Cu₂GaScO₄ in No. 164 / GW (G₀W₀@PBE) / computed minimum vertical band gap 2.860 eV
In₂GaAlS₆ in No. 146 / HSE06@PBE / computed minimum vertical band gap 1.794 eV
Ga₃P₂Sb in No. 119, (110) in-plane biaxial strain of -4.5% / PW91 / computed minimum vertical band gap 0.238 eV; vs experimental value: Ga3P2Sb (alloy, F-43m): band gap = 1.7 eV (film, spectroscopic ellipsometry)
ordered Mg₀.₂₅Zn₀.₇₅S in No. 215, (111) in-plane biaxial strain of -1.5% / DFT (LDA) / computed minimum vertical band gap 2.037 eV; vs experimental value: Mg0.25Zn0.75S (alloy, P63mc): band gap = 3.95 eV (film, 300 K, optical transmission)
Zn2SnSiO6 in R3, -1.2% biaxial strain in the (0001) plane / DFT (r2SCAN) / computed minimum vertical band gap 3.405 eV
ordered In₀.₂₅Ga₀.₇₅N in No. 156, at the lattice parameters of InAl₃N₄ / HSEsol / computed minimum vertical band gap 1.982 eV; vs experimental value: In0.25Ga0.75N (alloy, P63mc): band gap = 2.55 eV (film, 105 nm, 295 K, optical transmission)
barium zincate in No. 152, (0001) in-plane biaxial strain of -0.75% / DFT-PBE / computed minimum vertical band gap 2.280 eV
colquiriite-type LiCaCrF₆, AFM stacking of FM (0001) layers / DFT-PBEsol / computed minimum vertical band gap 2.461 eV
HfTiGe₂O₈ in No. 121 / DFT-PBE / computed minimum vertical band gap 1.661 eV
B1 lead(II) sulfide, uniaxial [001] strain of -1.5% / GW (G₀W₀@PBE) / computed minimum vertical band gap 0.563 eV; vs experimental value: unstrained PbS (rocksalt, Fm-3m): smallest direct gap = 0.41 eV (300 K, direct)
GaAlN2 in R-3m / DFT (LDA) / computed minimum vertical band gap 2.365 eV
In₂Al₃BN₆ in No. 156 / PBE0 / computed minimum vertical band gap 1.802 eV
CaSnO3 in R-3, +1% uniaxial strain along [0001] / HSE06@PBE / computed minimum vertical band gap 4.981 eV
SnGeSi2O8 in P3, +0.8% biaxial strain in the (0001) plane / HSE06@PBE / computed minimum vertical band gap 5.399 eV
zinc tetraphosphide in No. 14 / hybrid DFT (HSE06) / computed minimum vertical band gap 0.893 eV
Ge₂Bi₂Te₅ in No. 8, (010) in-plane biaxial strain of +2% / GLLB-SC / computed minimum vertical band gap 0.885 eV